Q: What does HSE give for monoclinic Ga3 Ru7 in C2/m, no. 12?
A: The calculated bandgap energy is 0.00 eV.

Task: estimate the HSE06@PBE result for hexagonal C1 Cd1 F1 O3 Rb1 in P-6m2, no. 187.
Answer: calculated bandgap energy 3.51 eV
In experiments on C1 Cd1 F1 O3 Rb1 (P-6m2), the optical gap is 5.05 eV (powder, diffuse reflectance).

Task: estimate the r²SCAN result for monoclinic F1 Na2 S2 V1 in C2/m, no. 12 (at 16 GPa).
Answer: calculated bandgap energy 0.00 eV

Q: What does GGA-PBEsol give for hexagonal Mn2 Sn1 in P-62m, no. 189 (no spin)?
A: The calculated bandgap energy is 0.00 eV.

Q: What does evGW@r2SCAN give for tetragonal Al1 Na1 Se2 in I-42d, no. 122 (on the lattice of AgAlSe2)?
A: The calculated bandgap energy is 5.37 eV.

Q: What does HSE give for monoclinic Au2 Hg1 S1 Se3 Sn1 in Cm, no. 8?
A: The calculated bandgap energy is 0.24 eV.

Q: What does HSE12s give for tetragonal Cd2 Mg3 Te6 Zn1 in P-4m2, no. 115?
A: The calculated bandgap energy is 2.39 eV.

Task: estimate the TPSSh result for Cu2ZnSnS4 in I-4 (+2.4% biaxial strain in the (110) plane).
Answer: calculated bandgap energy 0.98 eV

Task: estimate the DFT-LDA result for rhombohedral C2 Mo2 N3 Zr3 in R3m, no. 160 (at 5 GPa).
Answer: calculated bandgap energy 0.00 eV

Task: estimate the GGA-PBEsol result for KBr3 in R-3m.
Answer: calculated bandgap energy 1.98 eV

Q: What does BLYP give for triclinic Ca1 Cu1 Ge3 Pd2 Sr1 in P1, no. 1 (+1% uniaxial strain along [001])?
A: The calculated bandgap energy is 0.00 eV.

Q: What does HSE give for monoclinic In2 Se3 Ti1 in P2_1/m, no. 11 (on the lattice of In2ZrSe3)?
A: The calculated bandgap energy is 0.28 eV.

Q: What does WC give for monoclinic C4 Hf1 Ta3 in C2/m, no. 12?
A: The calculated bandgap energy is 0.00 eV.

Q: What does r²SCAN give for orthorhombic Bi1 Cu1 S2 Se1 Sr1 in Cmcm, no. 63 (on the lattice of SrYCuS2Se)?
A: The calculated bandgap energy is 1.77 eV.

Q: What does DFT-LDA give for UNi5Al2 in I4/mmm?
A: The calculated bandgap energy is 0.00 eV.

Task: estimate the BEEF-vdW result for trigonal Hg1 Pb1 Se1 Te1 in P3m1, no. 156.
Answer: calculated bandgap energy 0.00 eV